DFT results

r²SCAN gives PdCo2Si2 in P4/mbm, no. 127 (under biaxial strain of +1.2% in the (100) plane) a cell parameter along the c axis of 2.657 angstrom, a crystallographic density Dx of 7.963 g/cc, an average nearest-neighbour interatomic distance of 2.371 angstrom, a shortest Si–neighbor distance in the first coordination shell of 2.338 angstrom, a longest Si–neighbour distance in the first coordination sphere of 2.822 angstrom and a lattice strain Δd/d0 of the (100) planes of -0.999 %.
GGA-PBEsol predicts that In4NSb3 in R3m, no. 160 (P = 1.5 GPa) has a DOS within ~0.2 eV of EF of 0.207 states/eV per atom.
HSE gives FeWO4Cl in Pmmn (spins 90° spiral) a net magnetization of 0.00 Bohr magnetons per atom.
OFR2 predicts that Co8TiY3 in R3m, no. 160 (P = 2.5 GPa) (remark: doubtful) has a spin polarisation in the vicinity of the Fermi level of -42.14 % and a max. atomic spin moment ms of 1.203 μB.
TPSS gives Pd3Rh2 in R-3m, no. 166 (uniaxially strained by +0.8% along [1-100]) a theoretical bandgap of 0.00 eV.
r²SCAN gives FeTaN4 in P21212, no. 18 (in the FeRuN4 lattice) an average nearest-neighbour interatomic distance of 1.569 angstrom and a mean distance between the tantalum site and the 6 closest atoms of 2.061 angstrom.
r²SCAN gives Ta3Ni2 in I4/mmm a crystallographic density Dx of 14.56 g/cc, an average nearest-neighbour interatomic distance of 2.640 angstrom, a lattice parameter a of 3.153 angstrom, a cell parameter along the c axis of 15.14 angstrom and a mean distance between the nickel site and the 14 closest atoms of 2.792 angstrom.
SevenNet-0 (machine-learned potential) gives FeSc2Mg in P4/mmm, no. 123 (under biaxial strain of +2% in the (001) plane) (remark: without LO-TO splitting) a highest Γ-point phonon frequency of 203 cm⁻¹.
r²SCAN gives Ba6K3SbAs2O3 in C2/m, no. 12 an electron band mass of 0.22 m_e.
r²SCAN gives Al4CuIr5 in P4/mmm, no. 123 a lattice parameter a of 2.987 angstrom, a cell parameter along the c axis of 14.94 angstrom, a crystallographic density Dx of 14.12 g/cc, an average nearest-neighbour interatomic distance of 2.557 angstrom, a shortest Cu–neighbor distance in the first coordination shell of 2.602 angstrom and a longest Cu–neighbour distance in the first coordination sphere of 2.987 angstrom.
r²SCAN predicts that AlTi5 in Cmmm, no. 65 (under biaxial strain of -1.6% in the (001) plane) has a longest Ti–neighbour distance in the first coordination sphere of 2.900 angstrom and a lattice strain Δd/d0 of the (001) planes of 1.858 %.
GGA-PBEsol predicts that Y2FeC in Immm (+1% biaxial strain in the (001) plane) has a net magnetization of 0.21 Bohr magnetons per atom.
LAK predicts that ScGaIn4N6 in P3, no. 143 (in the In4GaAlN6 lattice) has an electron band mass of 0.21 m_e.
LDA gives Fe2Te3 in R-3, no. 148 a DOS within ~0.2 eV of EF of 0.967 states/eV per atom, a spin polarisation in the vicinity of the Fermi level of -9.72 % and a max. atomic spin moment ms of 1.963 μB.
r²SCAN predicts that AlPt2Pd4La2 in C2/m, no. 12 (uniaxially strained by +2.4% along [001]) has a longest Pt–neighbour distance in the first coordination sphere of 2.511 angstrom and an average Poisson strain of -0.760 %.
r²SCAN predicts that Ni3Fe in I4/mmm, no. 139 has a crystallographic density Dx of 8.883 g/cc, an average nearest-neighbour interatomic distance of 2.483 angstrom, a lattice parameter a of 3.515 angstrom, a cell parameter along the c axis of 7.019 angstrom and a mean distance between the nickel site and the 12 closest atoms of 2.484 angstrom.
GGA-PBEsol predicts that VKSe2O8 in C2/m, no. 12 has an E_form of -1.27 eV atom⁻¹.
HISS gives ZnCo8Nb3 in P3m1, no. 156 (remark: doubtful: it relaxed to a cell whose proportions differ from the given one's by over 8%) a theoretical bandgap of 0.00 eV.
rSCAN predicts that W4HfSe10 in P-3m1, no. 164 (remark: doubtful: it includes the strain energy of another functional's geometry) has an E_form of -0.52 eV atom⁻¹.
optB88-vdW predicts that GaPtLaO6 in P312, no. 149 has a volume of 13.7 Å³/atom.
rev-vdW-DF2 gives Sn2HfS4Se2 in Cm, no. 8 a volume of 24.2 Å³/atom.
r²SCAN+D3(BJ)-ATM gives cubic NbKO3 (+1% axial strain along [001] at fixed cross-section) a theoretical bandgap of 1.93 eV.
GGA-PBEsol gives Cu2ZnPbS4 in Ama2 (on the lattice of Cu2ZnGeS4) a DOS within ~0.4 eV of EF of 0.273 states/eV per atom.
r²SCAN predicts that Bi3Sn4In4Sb in P-43m, no. 215 (P = 1 GPa) (remark: doubtful) has a DOS within ~0.4 eV of EF of 0.315 states/eV per atom.
r²SCAN gives ZnHgSeTe in Cc, no. 9 a theoretical bandgap of 0.40 eV.
r²SCAN predicts that CdSn3S4 in Pm-3m, no. 221 (under biaxial strain of -0.8% in the (001) plane) has a volume of 23.1 Å³/atom.
PET-OMAD-S (machine-learned potential) gives SnCd5Se4Te2 in Pmm2, no. 25 a volume of 24.8 Å³/atom.
SevenNet-0 (machine-learned potential) predicts that CuCoY4S2 in Amm2, no. 38 (under biaxial strain of +1.5% in the (001) plane) has an E_strained − E_unstrained of 3.857 meV atom⁻¹ and a mean in-plane stress σ∥ (positive = tensile) of 1.927 GPa.
B3LYP predicts that monoclinic Cu2GeS3 in Cc, no. 9 has a theoretical bandgap of 1.67 eV. Experimentally, it has a band gap of 1.65 eV (powder, 295 K, quantum-efficiency edge).
HSE predicts that BiCaCsBr6 in P-31m, no. 162 has a crystallographic density Dx of 3.712 g/cc, an average nearest-neighbour interatomic distance of 2.960 angstrom, a lattice parameter a of 7.657 angstrom and a cell parameter along the c axis of 15.18 angstrom.
HSE predicts that AlNiLa2O6 in R-3, no. 148 (FM) has a theoretical bandgap of 0.00 eV.
HSEsol predicts that Sr2ScNbO6 in P4/mbm has a theoretical bandgap of 2.20 eV.